Simulation summary

Calculations on WSSe (Cm, #8) with PBE+D3(BJ) yield a volume per atom of 18.6 Å³/atom.
With DFT (r2SCAN), we obtain for a sheet of In2SeS (P-3m1, #164) (thickness 1 layer) a theoretical E_gap of 2.16 eV.
Calculations on P substituting for S (site 3 of 4) in MoVS4 (P-3m1) (4.17% P) with optB86b-vdW yield a near-Fermi-level density of states (DOS, window half-width ≈ 0.4 eV) of 0.340 states/eV per atom, a spin polarisation in the vicinity of the Fermi level of -6.77 %, a M_tot per cell of 4.074 μB and a maximum spin magnetic moment on a single atom of 0.628 μB.
Calculations on the (11-20) surface of In3AlP4 (P3m1, #156) (8.1 Å thick) with DFT (PBEsol) yield a mean NN distance of 2.447 Å, a slab thickness d between the centres of the outermost atoms of 6.717 Å and a smallest interatomic separation of 2.310 Å.
With PBEsol+D3(BJ), we obtain for chalcopyrite zinc germanium phosphide (I-42d, #122) (remark: doubtful) an effective mass of electrons of 0.21 mₑ.
With DFT (r2SCAN), we obtain for the (010) surface of In2AlP2As (Imm2) (12.4 Å film) an IP of 5.42 eV.
With DFT (PBE), we obtain for substitutional arsenic on the selenium site in B1 strontium selenide (1-in-16 replacement) (remark: doubtful: it includes the strain energy of another functional's geometry) a ΔE_sub of 3.01 eV.
Measurements on Lu2O3 (Ia-3) find an electron affinity of 2 eV. With HSE06@PBE, we obtain for the (0001) surface of A-type lutetium oxide (5.7 Å thick) a CBM depth below vacuum of 2.62 eV.
Calculations on the (100) surface of Ru5Rh (C2/m, #12) (19.6 Å thick) with DFT (r2SCAN) yield a near-Fermi-level density of states (DOS, window half-width ≈ 0.2 eV) of 1.114 states/eV per atom.
With HSE06@PBE, we obtain for SnSiO4 (Pmn21, #31) a theoretical E_gap of 3.95 eV.
With PET-OMat-S+D3(BJ) (machine-learned potential), we obtain for In2GaAl2N5 (Cm, #8) an enthalpy of formation of -0.71 eV atom⁻¹.
With PBE+D3(BJ), we obtain for Sn2S3Se (Imm2) a theoretical max. energy gap near EF of 0.681 eV and a theoretical E_gap (HOMO-LUMO) of 0.681 eV.
With DFT (PBEsol), we obtain for the neutral molybdenum vacancy in β-Mn-type Mo3Al2C (24-atom supercell, elemental reference states) an energy of formation of 1.99 eV.
With r2SCAN+rVV10, we obtain for the neutral oxygen vacancy (site 3 of 3) in chromium trioxide (CrO3) (Ama2, #40) (cell size N_atoms = 32) a mean radial displacement of the defect's first coordination shell (positive outward) of -0.483 Å and a maximum change in position of a host atom of 1.911 Å.
Calculations on the (10-10) surface of CoPd (R-3m, #166) (4.6 Å thick) with MEAM (force field) yield a γ_surf of 1.97 J m⁻².
Calculations on the (100) surface of Ga3Al2As5 (Imm2, #44) (6.1 Å thick) with PBE0@PBE yield a CBM depth below vacuum of 4.34 eV.
Calculations on the (101) surface of ZnIn2 (I4/mcm, #140) (6.3 Å thick) with DFT (PBE) (remark: doubtful: it includes the strain energy of another functional's geometry) yield a γ_surf of 0.41 J m⁻².
As measured, bulk CsMgCl3 (P63/mmc) has a band gap of 8.5 eV. With DFT (PBE), we obtain for the (11-20) surface of hexagonal cesium magnesium chloride (P63/mmc, #194) (14.9 Å thick) a theoretical E_gap of 4.70 eV.
With DFT (r2SCAN), we obtain for FeNiB2 (Pmn21, #31) a volume per atom of 7.7 Å³/atom.
Calculations on the (010) surface of Ba2Sn (Pnma) (11.1 Å film) with PBE+D3(BJ) yield a theoretical E_gap of 0.21 eV.
With DFT (PBEsol), we obtain for the (100) surface of Ag2AlGaAs2I2 (C2, #5) (15.3 Å thick) a CBM depth below vacuum of 4.31 eV.
With DFT (PBEsol), we obtain for ZrTaC2 (P4/mmm, #123) a crystal density of 10.47 g cm⁻³, a mean NN distance of 2.263 Å, a Ta–neighbour distance averaged over the 6 closest atoms of 2.273 Å and a Zr–neighbour distance averaged over the 6 closest atoms of 2.273 Å.
Calculations on the neutral selenium vacancy (site 2 of 2) in Bi3SbSe2Te4 (Cm, #8) (30-atom supercell, elemental reference states) with r2SCAN+D4 (remark: doubtful: it includes the strain energy of another functional's geometry) yield an energy of formation of 1.89 eV.
With DFT (LDA), we obtain for the (111) surface of thallium hexachlorostannate (Tl2SnCl6) (Fm-3m, #225) (5.9 Å thick) an IP of 7.40 eV.
With hybrid DFT (HSE06), we obtain for an antimony substitutional in a sheet of phosphorus (P) (biaxial strain ε∥ = +0.8%, Sb doping level 6.25%) (remark: doubtful) a CBM depth below vacuum of 3.73 eV.
With DFT (LDA), we obtain for a sheet of WMoTe4 (Pmn21, #31) (2 layers thick) (remark: doubtful: it includes the strain energy of another functional's geometry) a cleaving energy of 0.23 J m⁻².
Experiment gives MgSiO3 (enstatite, Pbca) a band gap of 8.8 eV (300 K, normal-incidence specular reflectance). With HSE06@PBE, we obtain for akimotoite (magnesium metasilicate) (R-3, #148) a theoretical max. energy gap near EF of 8.435 eV and a theoretical E_gap (HOMO-LUMO) of 8.435 eV.
Experiment gives Si (Fd-3m) a smallest direct gap of 3.35 eV (298 K, unstrained, E0' transition at zone centre). Calculations on the (001) surface of diamond cubic Si (Fd-3m) (5.4 Å film, hydrogen-capped) with DFT (PBEsol) yield a theoretical direct band gap of 1.919 eV.
Calculations on AlFe3Co2Ni2 (I4mm, #107) with DFT (PBEsol) yield a crystal density of 8.030 g cm⁻³, a mean NN distance of 2.422 Å, an a-axis lattice constant of 4.033 Å, a cell parameter along the c axis of 10.93 Å, a Fe–neighbour distance averaged over the 14 closest atoms of 2.595 Å and an Al–neighbour distance averaged over the 14 closest atoms of 2.601 Å.
Calculations on substitutional zinc on the aluminum site in vanadium aluminum carbide MAX phase (P63/mmc, #194) (1-in-8 replacement) with DFT (r2SCAN) yield an a-axis lattice constant of 2.884 Å, a cell parameter along the c axis of 13.13 Å, an average nearest-neighbor distance at the 12-coordinate dopant site of 2.804 Å and a volume change per atom of 0.043 %.
In experiments on Ge (Fd-3m), the density is 5.36 g/cm³ (298 K). Calculations on hcp germanium (P63/mmc, #194) with DFT (PBEsol) yield an a-axis lattice constant of 2.913 Å, a cell parameter along the c axis of 4.998 Å, a crystal density of 6.569 g cm⁻³, a mean NN distance of 2.913 Å and a smallest interatomic separation of 2.913 Å.
With DFT (r2SCAN), we obtain for the (100) surface of Fe5Ni2 (C2/m, #12) (4.1 Å thick) a near-Fermi-level density of states (DOS, window half-width ≈ 0.2 eV) of 0.880 states/eV per atom, a spin polarisation in the vicinity of the Fermi level of -68.85 % and a maximum spin magnetic moment on a single atom of 2.984 μB.